At the r²SCAN+rVV10 level, rubidium mercury chloride (RbHgCl3) (Pm-3m, No. 221) shows a heat of formation of -1.43 eV/atom.

At the r²SCAN linear response, mean field level, Lu2Fe3Co (R-3m) (transition: Curie) shows a linear-response mean-field estimate of the Curie point of 1877 K.

According to r2SCAN, V6ScGe4Sb2 (P6/mmm, No. 191) has a heat of formation of -0.38 eV/atom.

At the r²SCAN+U+rVV10 level, iron molybdenum chloride (FeMoCl6) (R3, No. 146) shows a magnetization M of 0.00 μB/atom.

According to PBE, intermetallic LaCoAl4 (Pmma, No. 51) has a bulk elastic modulus of 86 GPa.

At the r2SCAN level, barium iron arsenide (Ba2Fe3As4) (Ibam, No. 72) shows a maximum local moment m_max of 3.08 μ_B, a saturation magnetization of 0.00 T, a spin polarization ratio at the Fermi energy (absolute value) of 0.0 % and a FM stabilisation energy against the most favourable competing order of -284 meV per magnetic atom.

At the PBE level, intermetallic La3Cu2AuBi4 (I-42d, No. 122) shows a mean atomic volume of 26.9 Å^3/atom.

At the HSE06 level, NaPF6 (R-3) shows a mean atomic volume of 14.3 Å^3/atom. Measurements on NaPF6 (Fm-3m) find a volume of 13.79 Å³/atom (diffraction).

At the r²SCAN0 level, potassium thallium scandium fluoride (K2TlScF6) (F-43m, No. 216) shows a theoretical energy gap of 7.96 eV.

According to r2SCAN, thorium iridium boride (ThIr4B4) (P42/n, No. 86) has a theoretical energy gap of 0.00 eV.

At the r2SCAN level, gadolinium iridium boride (GdIr2B2) (Fddd, No. 70) shows a mean atomic volume of 14.7 Å^3/atom. Experiment gives GdIr2B2 (Fddd) a volume of 14.56 Å³/atom (diffraction).

According to r2SCAN, double perovskite barium indium niobate has a density ρ of 6.70 g/cm³, an energy relative to competing phases of -61 meV/atom and an E_coh of 5.90 eV/atom.